compound; symmetry; method; remark; result; expt.
ilmenite nickel titanium trioxide; -; PBE0; the highest of several in any direction; LO phonon at Γ 796 cm⁻¹; -
antifluorite dipotassium telluride; -; HSEsol; -; volume 44.2 Å³ per atom; volume = 45.15 Å³/atom (diffraction)
RuO2; P42/mnm; vdW-DF3-opt2; -; volume 10.4 Å³ per atom; volume = 10.45 Å³/atom (diffraction)
portlandite (calcium dihydroxide); -; HSE06+D3; -; energy of formation -2.01 eV per atom; formation enthalpy = -986.09 kJ/mol (portlandite, 298 K)
orthorhombic dineodymium tritelluride; Pnma, no. 62; r²SCAN0; -; volume 32.9 Å³ per atom; volume = 31.72 Å³/atom (153 K, diffraction)
SrCrO4; P21/c; vdW-DF2; -; "lattice constant a 6.923 Å; lattice constant b 7.547 Å; lattice constant c 8.777 Å; cell angle β 126.62 degrees"; a = 7.065, b = 7.376, c = 6.741 Å (monazite-type, P21/n setting, powder XRD, on the paper's own axes)
hexagonal TiBaSi3O9; P-6c2, no. 188; optB86b-vdW; -; bulk modulus 115 GPa; bulk modulus = 117.9 GPa (benitoite, low-pressure hexagonal, single crystal, single-crystal X-ray diffraction compression)
cubic silicon(IV) iodide; Pa-3, no. 205; vdW-DF-cx; -; volume 40.7 Å³ per atom; volume = 42.98 Å³/atom (diffraction)
tetragonal terbium orthovanadate; I4_1/amd, no. 141; revPBE+D3; -; "elastic constant C33 297 GPa; elastic constant C44 44.6 GPa; elastic constant C66 14.8 GPa"; C66 = 13.1 GPa
Ta4AlC3; P63/mmc; PBE+D3; -; "lattice constant a 3.078 Å; lattice constant c 24.473 Å"; a = 3.11, c = 24.1 Å (α, 413 MAX phase)
cubic strontium difluoride; Fm-3m, no. 225; revPBE; -; electronic permittivity 2.17; electronic permittivity = 2.07 (fluorite, 80 K)
layered lithium cobalt dioxide; R-3m, no. 166; DFT-r2SCAN; -; energy of formation -1.75 eV per atom; formation enthalpy = -679.6 kJ/mol (powder, 300 K)
tetragonal Ru2CeSi2; I4/mmm, no. 139; revPBE; in its own antiferromagnetic order; net moment 0.00 μB per atom; -
orthorhombic CdCu2SiS4; Pmn2_1, no. 31; PBE0; -; calculated least direct gap 3.03 eV; band gap = 2.45 eV (orthorhombic)
Dy-211 (CuDy2BaO5); -; DFT (LDA); -; volume 12.9 Å³ per atom; volume = 13.81 Å³/atom (diffraction)
catangasite (calcium tantalum gallium silicate); -; BLYP; -; electronic permittivity 3.44; -